Q: What does PBE give for Ru2Ir2Cu3Al7 (P4mm, #99) ((100) biaxial strain, ε = +2.4%) (remark: doubtful)?
A: The strain-induced change in total energy is 12.54 meV atom⁻¹.

Q: What does PET-OMAD-S (machine-learned potential) give for InAuP2 (R3m, #160)?
A: The atomic volume is 23 A^3/atom.

Task: estimate the PBEsol result for Ga2InBN4 (Cm, #8).
Answer: ΔEf -0.3 eV/atom

Q: What does AM05 give for MnFePtPd (Cmmm, #65)?
A: The density of states within about 0.2 eV of the Fermi energy is 0.993 states/eV per atom, the spin polarization near the Fermi level is -44.23 % and the highest spin magnetic moment among all atomic sites is 3.494 μB.

Q: What does PBE give for LiAsF6 (lithium hexafluoroarsenate(V)) (R-3, #148) (+3% biaxial strain parallel to (10-10), zero out-of-plane strain)?
A: The strain-induced change in total energy is 1.402 meV atom⁻¹ and the average of the two in-plane principal stresses (tension taken as positive) is 1.325 GPa.

Q: What does PBEsol give for Au3Zn (Pm-3m, #221) (lattice fixed to that of Au3Cd)?
A: The calculated energy gap is 0.0 eV.

Task: estimate the PET-OMAD-S (machine-learned potential) result for InGa4YN6 (Cm).
Answer: lowest optical phonon frequency at Γ (imaginary shown as negative) 83.17 cm⁻¹

Task: estimate the LDA result for Li2TaNbO6 (R3).
Answer: atomic volume 10 A^3/atom

Task: estimate the MACE-MPA-0 (machine-learned potential) result for Cs2AuInCl6 (Pmn2_1, #31).
Answer: atomic volume 33 A^3/atom

Q: What does PET-MAD-S 1.6 (machine-learned potential) give for PtCu3 (C2/m) (+4.5% shear strain between [100] and [010])?
A: The strain-induced change in total energy is 4.683 meV atom⁻¹ and the stress in shear is 2.726 GPa.

Task: estimate the PBE+D3(BJ) result for BiGaSe2Te (R3m, #160).
Answer: crystallographic density Dx 7.056 g/cm³, mean NN distance 2.797 Å, cell parameter a 4.044 Å, unit cell dimension c 28.14 Å and mean bond length between the Bi site and its 6 nearest neighbours 2.947 Å

Q: What does HSE06 give for SiO2 (silicon(IV) oxide) (C2/c, #15)?
A: The calculated lowest direct band-gap energy E_dir is 7.334 eV.
In experiments on SiO2 (P42/mnm), the optical gap is 8.75 eV (single crystal, 290 K, optical absorption threshold).

Q: What does PBEsol give for Ta5Ge3 (I4/mcm, #140)?
A: The density of states within about 0.4 eV of the Fermi energy is 0.380 states/eV per atom.

Task: estimate the PBE result for TlGaPAs (R3m, #160).
Answer: ΔEf 0.0 eV/atom

Task: estimate the PBE result for Ba2ZrSnO6 (P4/mmm) (at 3 GPa).
Answer: static εr 28

Task: estimate the MACE-MPA-0 (machine-learned potential) result for Ni2SeS (P-6m2).
Answer: C44 3.24 GPa